DFT results

According to HLE17, CaC2N2SeS (P-1, triclinic) (remark: doubtful) has a conduction-band effective mass of 1.62 mₑ.
At the SCAN+rVV10 level, C15 TaV2 (-1.6% (111) biaxial strain) shows an average volume per atom of 15 A^3/atom. Experiment gives unstrained TaV2 (Fd-3m) a volume of 15.29 Å³/atom (diffraction).
According to WC, Pt3Sb (P6_3/mmc, hexagonal) has a DOS within ~0.2 eV of E_F of 0.768 states/eV per atom.
At the DFT-r2SCAN level, Cu2ZnGeTeSe3 (P1, triclinic) (remark: doubtful: the gap is so narrow that the bands may be inverted) shows a conduction-band effective mass of 0.05 mₑ.
At the TM level, ZrTi2Al4 (I4/mmm, tetragonal) shows an average volume per atom of 17 A^3/atom.
According to rev-vdW-DF2, Au2GeSSe2 (Cmc2_1, orthorhombic) (remark: doubtful: it includes the strain energy of another functional's geometry) has an E_form of -0.1 eV/atom.
According to DFT-PBEsol, Y6BiO12 (R-3, rhombohedral) (uniaxial ε_[0001] = -2.4%, ε_⊥ = 0) has a frequency of the lowest Γ-point optical mode (negative values denote imaginary frequencies) of 128.9 cm⁻¹.
At the DFT-HSE06 level, CdBiS2I (C2/m, monoclinic) (lattice parameters set to MgBiS2I values) shows a mean distance to the closest neighbouring atom of 2.662 Å and an average Cd-site bond length (6 nearest neighbors) of 2.783 Å.
According to PBEsol+D3, CsRb2SbF6 (R3, rhombohedral) has a frequency of the lowest Γ-point optical mode (negative values denote imaginary frequencies) of 66.99 cm⁻¹.
According to DFT (LDA), RbNa2OCl (P4/mbm, tetragonal) has an average volume per atom of 21 A^3/atom.
According to r²SCAN+D3(BJ), HfVS4 (P2/m, monoclinic) has a B_0 of 40 GPa.
At the rMS-RPBEl level, zirconium orthosilicate (I-4, tetragonal) (lattice parameters set to TiSiO4 values) shows a calculated smallest direct gap of 5.764 eV.
According to DFT-PBEsol, Ta2VRu3Co3Pt3 (P-1, triclinic) has a DOS within ~0.4 eV of E_F of 0.792 states/eV per atom, a G_H of 168.5 GPa, a polycrystalline Young's modulus (Hill) of 424.3 GPa, a highest phonon frequency at q = 0 for the cell used in the calculation of 262.1 cm⁻¹, a mixing energy relative to VRuCoPt and TaRuCoPt in the Pmmm structure of 11.12 meV atom⁻¹ and a Poisson's ratio (Voigt–Reuss–Hill average) of 0.259.
At the DFT (LDA) level, Mg3YZn4 (P4/mmm, tetragonal) shows a calculated bandgap of 0.0 eV.
According to DFT (LDA), Li2ClBr (P-4m2, tetragonal) has a ⟨ε_∞⟩ of 2.713, a mean long-wavelength refractive index of 1.647 and a double refraction (n_e − n_o) of -0.002.
At the DFT-r2SCAN level, RbAlSbH (R3m, rhombohedral) shows a reciprocal of the direction-averaged inverse hole effective mass of 0.281 mₑ.
At the MACE-MPA-0 (machine-learned potential) level, Co2Zn2Ge (P-3m1, trigonal) (remark: without LO-TO splitting) shows an ω_max(Γ) of 260 cm⁻¹.
According to DFT-PBEsol, Ba2HfZrN4 (I-4, tetragonal) has a B_0 of 87 GPa.
At the PET-MAD-S 1.6+D3(BJ) (machine-learned potential) level, Ga2AlAs3 (C222, orthorhombic) shows a frequency of the lowest Γ-point optical mode (negative values denote imaginary frequencies) of 76.88 cm⁻¹, an orientation-averaged phonon thermal conductivity at 300 K of 29.65 W/mK and an average lattice thermal conductivity of the isotopically pure crystal at 300 K of 30.08 W/mK.
At the DFT-PBEsol level, NiCuZnAl (P4mm, tetragonal) shows a frequency of the lowest Γ-point optical mode (negative values denote imaginary frequencies) of 158.2 cm⁻¹, an ab-plane electron-phonon resistivity at 300 K of 6.034 uOhm cm, a phonon-limited resistivity along the c axis at 300 K of 6.634 uOhm cm, a λ_ep of 0.293 and a 300 K electron mean free path of 14.64 nm.
According to DFT-PBEsol, CaMnSn (P4/nmm) has a net magnetic moment μ of 0.0 μ_B/atom.
At the DFT (LDA) level, MgYCo4 (F-43m, cubic) (remark: doubtful) shows an E_form of -0.2 eV/atom.
At the DFT (LDA) level, Zr2SSe2Te (P3m1, trigonal) shows an average volume per atom of 24 A^3/atom.
At the WC level, VZnAl2 (I-4m2) shows a DOS within ~0.2 eV of E_F of 0.565 states/eV per atom and an average Fermi velocity of 3.282 10⁵ m/s.